Computed values

| Compound | Symmetry | System | lab value | Method | Remark | Result |
|---|---|---|---|---|---|---|
| Cd3Hg2Se5 | R3m | - | - | r2SCAN | - | unit-cell parameter a 4.358 Å; cell length c 53.29 Å; theoretical density 6.441 g/cm³; mean nearest-neighbor separation 2.665 Å |
| Fe2Ga2O5 | P-3m1 | FM | - | r2SCAN+rVV10 | - | unit-cell parameter a 3.116 Å; cell length c 11.61 Å; theoretical density 5.636 g/cm³; mean nearest-neighbor separation 1.932 Å |
| BaPd2S4 | P2_1/m | (001)-plane biaxial strain: -0.8% | - | r2SCAN | - | unit-cell parameter a 6.696 Å; b-axis lattice constant 6.762 Å; cell length c 7.337 Å; theoretical density 5.095 g/cm³; mean nearest-neighbor separation 2.380 Å; shortest Pd–neighbor distance in the first coordination shell 2.326 Å |
| La2Pd2Tl | P4/mbm | - | - | r2SCAN | - | unit-cell parameter a 8.008 Å; cell length c 3.910 Å; theoretical density 9.206 g/cm³; mean nearest-neighbor separation 2.951 Å; shortest Pd–neighbor distance in the first coordination shell 2.830 Å; longest Pd bond length in the first coordination shell 3.166 Å |
| MnFe2Pt2Ni5 | P4mm | - | - | PBEsol | - | unit-cell parameter a 2.616 Å; cell length c 17.34 Å; theoretical density 11.90 g/cm³; mean nearest-neighbor separation 2.501 Å; shortest Fe–neighbor distance in the first coordination shell 2.460 Å; longest Fe bond length in the first coordination shell 2.616 Å |
| V2Pt3Zn | P4/mmm | (110)-plane biaxial strain: -1.6% | - | r2SCAN | - | unit-cell parameter a 2.732 Å; cell length c 11.17 Å; theoretical density 14.99 g/cm³; mean nearest-neighbor separation 2.646 Å; shortest Zn–neighbor distance in the first coordination shell 2.665 Å; longest Zn bond length in the first coordination shell 2.732 Å |
| C2H6Zn | P2_1/c | - | - | HSE06+D3 | doubtful: two programs disagree under rVV10 | unit-cell parameter a 7.279 Å; cell length c 8.056 Å |
| half-Heusler VCoSb | - | parallel spin configuration | VCoSb (half-Heusler, F-43m): a = 5.801 Å | PBEsol | - | unit-cell parameter a 5.746 Å; theoretical density 8.108 g/cm³; mean nearest-neighbor separation 2.488 Å |
| Mg2MnWO6 | P2_1/c | non-spin-polarized | - | r2SCAN | - | unit-cell parameter a 5.044 Å; b-axis lattice constant 5.250 Å; cell length c 8.892 Å; theoretical density 6.507 g/cm³; mean nearest-neighbor separation 1.956 Å |
| SrNiGe3 | I4mm | - | - | r2SCAN | - | unit-cell parameter a 4.368 Å; cell length c 9.958 Å; theoretical density 6.367 g/cm³; mean nearest-neighbor separation 2.548 Å |
| Au2In4Sn | I4mm | - | - | r2SCAN | - | unit-cell parameter a 3.301 Å; cell length c 29.96 Å; theoretical density 9.889 g/cm³; mean nearest-neighbor separation 3.028 Å |
| Hg4Zn2S3Te3 | P3m1 | under 1.5 GPa | - | r2SCAN | - | unit-cell parameter a 4.273 Å; cell length c 20.94 Å; theoretical density 7.082 g/cm³; mean nearest-neighbor separation 2.500 Å; shortest S–neighbor distance in the first coordination shell 2.299 Å; longest S bond length in the first coordination shell 2.603 Å |
| orthorhombic Ti3Sn | - | - | a = 5.87, b = 10.37, c = 4.76 Å (93 K, powder X-ray diffraction, on the paper's own axes); Ti3Sn (P63/mmc): density = 6 g/cm³ | r2SCAN | - | unit-cell parameter a 5.733 Å; b-axis lattice constant 10.49 Å; cell length c 4.736 Å; theoretical density 6.116 g/cm³; mean nearest-neighbor separation 2.819 Å; shortest Sn–neighbor distance in the first coordination shell 2.866 Å |
| α-oxygen | - | under 4.5 GPa | O2 (α, C2/m) at ambient pressure: density = 1538 kg/m³ | HSE06+D3 | - | unit-cell parameter a 5.312 Å; b-axis lattice constant 3.024 Å; cell length c 3.922 Å; theoretical density 2.002 g/cm³; mean nearest-neighbor separation 1.207 Å; shortest O–neighbor distance in the first coordination shell 1.207 Å |
| Pb2Ti4O9F2 | C2/m | +2% biaxial strain in the (010) plane | Pb2Ti4O9F2 (C2/m): a = 14.63, b = 3.83 Å (powder, synchrotron X-ray Rietveld refinement, on the paper's own axes) | r2SCAN | - | unit-cell parameter a 15.07 Å; b-axis lattice constant 3.771 Å; cell length c 10.47 Å; theoretical density 6.013 g/cm³; mean nearest-neighbor separation 2.000 Å; shortest O–neighbor distance in the first coordination shell 1.779 Å |
| PtCu | C2 | -3.6% biaxial strain in the (100) plane | unstrained PtCu (hongshiite, R-3m): density = 15.75 g/cm³ | r2SCAN | - | unit-cell parameter a 9.558 Å; b-axis lattice constant 5.191 Å; cell length c 4.436 Å; theoretical density 16.41 g/cm³; mean nearest-neighbor separation 2.542 Å; shortest Cu–neighbor distance in the first coordination shell 2.525 Å |